crystal	space group	case	experimental value	functional	remark	atomic volume [Å^3/atom]
NbVZn$_{6}$	P4/mmm	+3% (001) biaxial strain	-	SevenNet-0 (machine-learned potential)	-	15.1
Zr$_{2}$TlC	P6$_{3}$/mmc	-3% (11$\bar{2}$0) biaxial strain	-	PET-OMAD-S (machine-learned potential)	-	17.3
PbCl$_{2}$	P4$_{2}$/mnm	-	PbCl2 (Pnma): volume = 25.91 Å³/atom (diffraction)	WC	-	32.7
Pt$_{2}$GeSi	Pmc2$_{1}$	-	-	MACE-MPA-0 (machine-learned potential)	-	16.0
TaCo	Pm$\bar{3}$m	-	-	PBEsol	not the ground state	13.9
SiSn	Fmmm	-	-	PBEsol	-	28.1
TlBPAs	R3m	-1% (11$\bar{2}$0) biaxial strain	-	PET-OMAD-S (machine-learned potential)	-	19.5
MoP	P-6m2	-	volume = 14.35 Å³/atom (diffraction)	PET-OMAD-S (machine-learned potential)	-	14.1
M'-YTaO$_{4}$	-	-2.25% (001) biaxial strain	unstrained YTaO4 (P2/c): volume = 12.21 Å³/atom (diffraction)	PBE	-	12.2
HfZr$_{3}$S$_{8}$	P1	under uniaxial strain of -1.6% in the [100] direction	-	PBE	-	20.6
alpha-NaFeO2-type LiInSe$_{2}$	-	-	-	PBE	-	22.1
SnReS$_{4}$	P$\bar{6}$m2	-	-	optB88-vdW	-	20.8